First-principles data

When GaAl2As3 (P3m1) (+1% biaxial strain in the (10-10) plane) is calculated with DFT (r2SCAN) (remark: without LO-TO splitting), the highest-frequency Γ mode without LO–TO splitting is 372 cm⁻¹.
We ran r2SCAN+D3(BJ) on Ga2Si2O7 (C2/m) (remark: without LO-TO splitting) and found that its highest-frequency Γ mode without LO–TO splitting is 1243 cm⁻¹.
We ran PET-OMat-S+D3(BJ) (machine-learned potential) on ordered Sc$_{0.25}$In$_{0.25}$Al$_{0.5}$N (P$\bar{4}$m2) (at 5 GPa) (remark: without LO-TO splitting) and found that its highest-frequency Γ mode without LO–TO splitting is 751 cm⁻¹.
When ordered BaSe$_{0.25}$S$_{0.5}$Te$_{0.25}$ (Pmmm) is calculated with DFT (r2SCAN) (remark: without LO-TO splitting), the highest-frequency Γ mode without LO–TO splitting is 195 cm⁻¹.
When CIn$_2$S (I$\bar{4}$2d) is calculated with DFT (r2SCAN) (remark: without LO-TO splitting), the highest-frequency Γ mode without LO–TO splitting is 622 cm⁻¹.
We ran DFT-PBEsol on Ag$_2$AuIn$_2$Sb (R$\bar{3}$m) (remark: without LO-TO splitting) and found that its highest-frequency Γ mode without LO–TO splitting is 148 cm⁻¹.
When Cr$_2$MoRh$_9$ (P$\bar{3}$m1) is calculated with DFT (r2SCAN) (remark: without LO-TO splitting), the highest-frequency Γ mode without LO–TO splitting is 253 cm⁻¹.
We ran DFT-PBEsol on BaCdCu2P2 (P-3m1) (remark: without LO-TO splitting) and found that its highest-frequency Γ mode without LO–TO splitting is 258 cm⁻¹.
We ran hybrid DFT (HSE06) on Zn4GeSe5 (I4) (remark: without LO-TO splitting) and found that its highest-frequency Γ mode without LO–TO splitting is 197 cm⁻¹.
When B$_2$MoRe (Amm2) (on the lattice of ReCrB2) is calculated with DFT-PBEsol (remark: without LO-TO splitting), the highest-frequency Γ mode without LO–TO splitting is 817 cm⁻¹.
When AcAgOSe (P4/nmm) (+1% biaxial strain in the (110) plane) is calculated with r2SCAN+D3(BJ) (remark: without LO-TO splitting), the highest-frequency Γ mode without LO–TO splitting is 428 cm⁻¹.
When KNaPRb (P6$_3$mc) is calculated with PET-OMat-S (machine-learned potential) (remark: without LO-TO splitting), the highest-frequency Γ mode without LO–TO splitting is 168 cm⁻¹.
When AlBGaP$_3$ (C222$_1$) is calculated with DFT-PBEsol (remark: without LO-TO splitting), the highest-frequency Γ mode without LO–TO splitting is 668 cm⁻¹.
When Al$_2$MoNi (Fm$\bar{3}$m) (+2% biaxial strain in the (001) plane) is calculated with hybrid DFT (HSE06) (remark: without LO-TO splitting), the highest-frequency Γ mode without LO–TO splitting is 322 cm⁻¹.
We ran PET-MAD-S 1.6 (machine-learned potential) on TiS (P63/mmc) (-1.2% uniaxial strain along [1-100]) (remark: without LO-TO splitting) and found that its highest-frequency Γ mode without LO–TO splitting is 333 cm⁻¹.
We ran DFT (r2SCAN) on CaPb$_2$SnTe$_4$ (P2/m) (remark: without LO-TO splitting) and found that its highest-frequency Γ mode without LO–TO splitting is 167 cm⁻¹.
When GeBi2S2Te2 (R3m) is calculated with rVV10 (remark: without LO-TO splitting), the highest-frequency Γ mode without LO–TO splitting is 228 cm⁻¹.
We ran DFT (r2SCAN) on IrPt$_4$ (I4/m) (+1% uniaxial strain along [110]) (remark: without LO-TO splitting) and found that its highest-frequency Γ mode without LO–TO splitting is 175 cm⁻¹.
We ran PET-OMat-S (machine-learned potential) on OTiZr$_3$ (Pm$\bar{3}$m) (remark: without LO-TO splitting) and found that its highest-frequency Γ mode without LO–TO splitting is 475 cm⁻¹.
When ordered KGe$_{0.5}$Sn$_{0.5}$Bi (P3m1) is calculated with hybrid DFT (HSE06) (remark: without LO-TO splitting), the highest-frequency Γ mode without LO–TO splitting is 188 cm⁻¹.
When zinc monosulfide (P3m1) (+0.8% biaxial strain in the (0001) plane) is calculated with DFT (r2SCAN) (remark: without LO-TO splitting), the highest-frequency Γ mode without LO–TO splitting is 339 cm⁻¹. Experimentally, unstrained ZnS (F-43m) has a highest zone-centre phonon of 277 cm⁻¹ (Raman scattering at room temperature).
We ran DFT-PBEsol on ordered Sc$_{0.6}$Al$_{0.4}$N (R$\bar{3}$m) (remark: without LO-TO splitting) and found that its highest-frequency Γ mode without LO–TO splitting is 733 cm⁻¹.
We ran PET-OMat-S (machine-learned potential) on Hg$_2$Pb$_5$S$_4$Se$_3$ (R3m) (remark: without LO-TO splitting) and found that its highest-frequency Γ mode without LO–TO splitting is 214 cm⁻¹.
When RbS$_2$Y (P6$_3$/mmc) is calculated with DFT (r2SCAN) (remark: without LO-TO splitting), the highest-frequency Γ mode without LO–TO splitting is 313 cm⁻¹.